[HLE16] beta-Si3N4, point defect Cd_{Si}, 1-in-18 replacement: calculated width of the largest electronic gap close to EF = 4.272 eV, calculated energy separation between the highest filled and lowest empty states = 0.000 eV; vs lab value: undoped Si3N4 (amorphous): band gap 5.0 eV (298 K)
[GGA-PBEsol] SrSnSeTe [Pmm2]: calculated width of the largest electronic gap close to EF = 0.344 eV, calculated energy separation between the highest filled and lowest empty states = 0.344 eV
[HSE06 hybrid DFT] orthorhombic Al1 F5 Tl2 [Cmcm], point defect Zn_{Tl}, 1-in-8 replacement: calculated width of the largest electronic gap close to EF = 2.844 eV, calculated energy separation between the highest filled and lowest empty states = 1.809 eV, total magnetization of the cell = 1 Bohr magnetons, maximum local spin moment = 0.221 Bohr magnetons
[HSE06 hybrid DFT] rhombohedral Cs2 O3 Sn2 [R-3m], point defect Ba_{Cs} (site 2 of 2), 25% Ba-doped: calculated width of the largest electronic gap close to EF = 1.142 eV, calculated energy separation between the highest filled and lowest empty states = 0.000 eV
[GGA-PBEsol] pinchite (Hg5O4Cl2), point defect V_{Hg}^{0} (site 1 of 3), calculated in a cell of 44 atoms (remark: doubtful: the moment doesn't fit the electron count, so bands are partly filled on this k-mesh): calculated width of the largest electronic gap close to EF = 0.579 eV, calculated energy separation between the highest filled and lowest empty states = 0.000 eV
[r2SCAN meta-GGA] orthorhombic Br1 I1 Pb1 [Pnma], point defect Sr_{Pb}, 1-in-8 replacement: calculated width of the largest electronic gap close to EF = 2.970 eV, calculated energy separation between the highest filled and lowest empty states = 2.970 eV
[r2SCAN meta-GGA] tetragonal Cu6 Se8 Sn1 W1 [I-4m2], point defect Zn_{Cu}, 1-in-12 replacement (remark: doubtful: the moment doesn't fit the electron count, so bands are partly filled on this k-mesh): calculated width of the largest electronic gap close to EF = 0.202 eV, calculated energy separation between the highest filled and lowest empty states = 0.000 eV
[PBE0@PBE] Bi1 Sb1 Se1 Te2, point defect Se_{Te}^{0} (site 1 of 4) in a sheet, calculated in a cell of 20 atoms: calculated width of the largest electronic gap close to EF = 1.765 eV, calculated energy separation between the highest filled and lowest empty states = 1.765 eV
[DD-RSH-CAM] monoclinic Cd1 Mg1 S3 Zn1 [Cm], point defect Mg_{Cd}^{0}, calculated in a cell of 36 atoms: calculated width of the largest electronic gap close to EF = 3.921 eV, calculated energy separation between the highest filled and lowest empty states = 3.921 eV
[GGA-PBEsol] monoclinic Cu2 In2 S6 Si1 [Cc], point defect V_{Cu}^{0} (site 1 of 2), calculated in a cell of 44 atoms: calculated width of the largest electronic gap close to EF = 0.627 eV, calculated energy separation between the highest filled and lowest empty states = 0.000 eV
[HSE06 hybrid DFT] orthorhombic Ge1 I3 In1 [Cmcm], point defect Mn_{In}, 1-in-6 replacement: calculated width of the largest electronic gap close to EF = 1.879 eV, total magnetization of the cell = 4 Bohr magnetons, maximum local spin moment = 4.616 Bohr magnetons
[CAM-B3LYP] HfO2 [P42/nmc], W substituting for Hf, 12.5% W: calculated width of the largest electronic gap close to EF = 6.078 eV, calculated energy separation between the highest filled and lowest empty states = 6.078 eV, total magnetization of the cell = 2 Bohr magnetons, maximum local spin moment = 1.144 Bohr magnetons; vs lab value: HfO2 (phase not stated): band gap 6.0 eV (gate dielectric)
[HSE06 hybrid DFT] orthorhombic Ge1 O3 Zn1 [Pnma], point defect Ru_{Ge}, 1-in-8 replacement: calculated width of the largest electronic gap close to EF = 2.119 eV, calculated energy separation between the highest filled and lowest empty states = 2.119 eV, total magnetization of the cell = 2 Bohr magnetons
[r2SCAN+D3(BJ)+SOC] tetragonal Cs2 H2 Pd1 [I4/mmm], point defect Sr_{Cs}, 1-in-10 replacement: calculated width of the largest electronic gap close to EF = 1.495 eV, calculated energy separation between the highest filled and lowest empty states = 0.000 eV
[mBEEF] tetragonal H4 I1 N1 [P4/nmm], point defect Te_{I}, 1-in-8 replacement: calculated width of the largest electronic gap close to EF = 2.998 eV, calculated energy separation between the highest filled and lowest empty states = 0.670 eV
[revPBE0] Pb2SSe [Cmmm], Sn substituting for Pb (next to 2 S and 4 Se), 3.12% Sn: calculated width of the largest electronic gap close to EF = 1.436 eV, calculated energy separation between the highest filled and lowest empty states = 1.436 eV; vs lab value: undoped PbS0.5Se0.5 (alloy, Fm-3m): band gap 0.33 eV (300 K)
[HSE06 hybrid DFT] trigonal Mg2 O4 Si1 [P-3m1], point defect Co_{Si}, 1-in-6 replacement (remark: doubtful): calculated width of the largest electronic gap close to EF = 3.062 eV; vs lab value: undoped Mg2 O4 Si1 (forsterite, olivine, Pnma): band gap 8.8 eV (approximate)
[HSE06+D3(BJ)] trigonal Mo1 S1 Se1 [P3m1]: calculated width of the largest electronic gap close to EF = 0.964 eV, calculated energy separation between the highest filled and lowest empty states = 0.964 eV; vs lab value: Mo1 S1 Se1 (Janus 1H monolayer, P3m1): optical gap 1.75 eV (monolayer, 77 K, photoluminescence)
[HSE06 hybrid DFT] Ge3Si3C8 [R3m], As substituting for Ge (site 2 of 3), 8.33% As: calculated width of the largest electronic gap close to EF = 1.038 eV, calculated energy separation between the highest filled and lowest empty states = 0.000 eV
[HSE06 hybrid DFT] CrOCl, sheet: calculated width of the largest electronic gap close to EF = 3.401 eV, calculated energy separation between the highest filled and lowest empty states = 3.401 eV, maximum local spin moment = 2.911 Bohr magnetons
[evGW@r2SCAN] trigonal C6 Cd2 N6 Ru1 [P-31m]: calculated width of the largest electronic gap close to EF = 4.869 eV, calculated energy separation between the highest filled and lowest empty states = 4.869 eV
[TASK] rhombohedral Cu1 F6 Rh1 [R-3], point defect Al_{Rh}, 1-in-4 replacement: calculated width of the largest electronic gap close to EF = 1.589 eV, calculated energy separation between the highest filled and lowest empty states = 0.017 eV
[evGW0@r2SCAN] monoclinic C2 Co3 O10 Se2 [C2/m], point defect Ni_{Co} (site 1 of 2), 1-in-6 replacement: calculated width of the largest electronic gap close to EF = 3.447 eV, calculated energy separation between the highest filled and lowest empty states = 3.447 eV
[DD-RSH-CAM] orthorhombic Al1 O5 Sc1 Ti1 [Cmc2_1]: calculated width of the largest electronic gap close to EF = 6.781 eV, calculated energy separation between the highest filled and lowest empty states = 6.781 eV
[r2SCAN0] Ge-III: calculated width of the largest electronic gap close to EF = 1.526 eV, calculated energy separation between the highest filled and lowest empty states = 1.526 eV
[HSE06 hybrid DFT] hexagonal Ga1 In1 S3 [P6_1], point defect Si_{Ga}, 1-in-6 replacement: calculated width of the largest electronic gap close to EF = 2.551 eV, calculated energy separation between the highest filled and lowest empty states = 0.000 eV; vs lab value: undoped Ga1 In1 S3 (P61): band gap 2.73 eV (imaging spectroscopic ellipsometry)
[HSE06 hybrid DFT] orthorhombic Ag1 S4 Y1 Zr1 [Imma], point defect V_{Y}^{0}, calculated in a cell of 28 atoms: calculated width of the largest electronic gap close to EF = 1.399 eV, calculated energy separation between the highest filled and lowest empty states = 0.000 eV
[r2SCANh] chalcopyrite CuInS2, point defect Ir_{In}, 1-in-10 replacement (remark: doubtful: the run may have ended in a false, metastable or unconverged electronic or spin state): calculated width of the largest electronic gap close to EF = 0.612 eV, calculated energy separation between the highest filled and lowest empty states = 0.000 eV; vs lab value: undoped CuInS2 (chalcopyrite, I-42d): band gap 1.5 eV
[RS-DDH] orthorhombic Ag1 C1 N1 S1 [Pnnm], point defect Se_{S}, 12.5% Se-doped: calculated width of the largest electronic gap close to EF = 4.379 eV, calculated energy separation between the highest filled and lowest empty states = 4.379 eV; vs lab value: Ag1 C1 N1 S1 (C2/c): band gap 3.4 eV (powder, nanostructure, diffuse reflectance)
[HSE06 hybrid DFT] AgHgSI [Pmma], Br substituting for I (6-fold site), 1 in 8: calculated width of the largest electronic gap close to EF = 2.289 eV, calculated energy separation between the highest filled and lowest empty states = 2.289 eV
[r2SCAN meta-GGA] post-perovskite MgGeO3 [Cmcm], P substituting for Mg, 1 in 6: calculated width of the largest electronic gap close to EF = 1.122 eV, calculated energy separation between the highest filled and lowest empty states = 0.529 eV; vs lab value: undoped MgGeO3 (Pbca): optical gap 5.68 eV (polycrystal, 295 K, diffuse reflectance)
[GW (G₀W₀@r2SCAN)] orthorhombic Ca1 S5 Sn2 [Pmmn], point defect V_{Ca}^{0}, calculated in a cell of 32 atoms (remark: doubtful): calculated width of the largest electronic gap close to EF = 1.037 eV